DFT results

Ni3Pt8Cu (C2/m); r2SCAN meta-GGA; cell volume per atom: 13.9 Å3/atom
Ba3Ti2O6(O2) (Cm, no. 8); r2SCAN+U+rVV10; cell volume per atom: 14.4 Å3/atom
Mg15BeO16 (F-43m, no. 216); r2SCAN0; density: 3.59 g/cm³; energy above the lowest-energy combination of other phases: 718 meV atom⁻¹
HfZrN2 (P4/mmm); r2SCAN meta-GGA; incompressibility: 273 GPa
Si2S3 (P-31m, no. 162); r2SCAN+rVV10; net magnetization: 0.00 μB per atom
PtAuSe4 (P2/m, no. 10); r2SCAN+D4; density: 9.05 g/cm³; energy above the lowest-energy combination of other phases: 38 meV atom⁻¹; DOS at the Fermi level: 0.44 per eV per atom
MnFe3AuN4 (Cm, no. 8); r2SCAN meta-GGA; density: 7.57 g/cm³; cohesion energy: 4.51 eV/atom; DOS at the Fermi level: 0.466 per eV per atom
ZrSi2-type HfGe2; r2SCAN meta-GGA; cell volume per atom: 17.8 Å3/atom; vs experiment: volume 18.03 Å³/atom (diffraction)